First-principles data

formula, symmetry, case, theory, result, measured
D022 TaGa₃, -, -, DFT-LDA, lowest zone-center optical phonon frequency (negative if imaginary) 87.87 1/cm, -
IrCu₂, I4/mmm, -, DFT (PBEsol), lowest zone-center optical phonon frequency (negative if imaginary) 129.8 1/cm, -
α-Zr, -, +1.12% [0001]/[1-100] shear strain, DFT (PBEsol), lowest zone-center optical phonon frequency (negative if imaginary) 63.35 1/cm, -
h-BN, P63/mmc, "+1.6% uniaxial strain along [11-20], other dimensions held", GFN1-xTB (tight binding), lowest zone-center optical phonon frequency (negative if imaginary) 18.53 1/cm, -
ZnSiO₃, Imm2, Imm2 before geometry optimization, DFT (PBEsol), lowest zone-center optical phonon frequency (negative if imaginary) 106.3 1/cm; ε_∞ (isotropic average) 4.112; polarization-averaged long-wavelength refractive index 2.028, ZnSiO3 (amorphous): refractive index = 1.65 (at 589 nm)
Sr2TiCrO6, P4/mmm, -, PET-OMat-S (machine-learned potential), lowest zone-center optical phonon frequency (negative if imaginary) 73.40 1/cm, -
alpha-Ge₃N₄, -, -, DFT (PBEsol), lowest zone-center optical phonon frequency (negative if imaginary) 111.4 1/cm; ε_∞ (isotropic average) 5.193; polarization-averaged long-wavelength refractive index 2.279; birefringence Δn (n_e − n_o) -0.011, Ge3N4 (Fd-3m): refractive index = 2.4 (Brillouin scattering combined with laser ultrasonics)
NbTi₃Si₄, Pm, -, PET-MAD-S 1.6 (machine-learned potential), lowest zone-center optical phonon frequency (negative if imaginary) 159.8 1/cm, -
YNbO4, P2/c, -, DFT (PBEsol), lowest zone-center optical phonon frequency (negative if imaginary) 143.4 1/cm; ε_∞ (isotropic average) 4.987; polarization-averaged long-wavelength refractive index 2.233, -
TaNb₂AsP₂, Cm, -, PET-OMat-S (machine-learned potential), lowest zone-center optical phonon frequency (negative if imaginary) 106.5 1/cm, -
CuAu-ordered Al₀.₅In₀.₅As, P-4m2, -, PET-OMAD-S (machine-learned potential), lowest zone-center optical phonon frequency (negative if imaginary) 61.19 1/cm, -
SnSi₅C₆, Cm, -, PET-OMAD-S+D3(BJ) (machine-learned potential), lowest zone-center optical phonon frequency (negative if imaginary) 128.9 1/cm, -
theta-Al₂O₃, -, -, PET-OMAD-S+D3(BJ) (machine-learned potential), lowest zone-center optical phonon frequency (negative if imaginary) 194.3 1/cm, -
tetragonal SiS2, I-42d, -3% uniaxial strain along [100], DFT (PBEsol), lowest zone-center optical phonon frequency (negative if imaginary) 114.9 1/cm, -
ScAgO₂, P6₃/mmc, -, DFT (PBE), lowest zone-center optical phonon frequency (negative if imaginary) 41.40 1/cm; ε_∞ (isotropic average) 5.839; polarization-averaged long-wavelength refractive index 2.416; birefringence Δn (n_e − n_o) -0.087, -
vacancy-ordered double perovskite K₂SnBr₆, Fm-3m, -, DFT (PBEsol), lowest zone-center optical phonon frequency (negative if imaginary) -34.00 1/cm; birefringence Δn (n_e − n_o) 0.000, -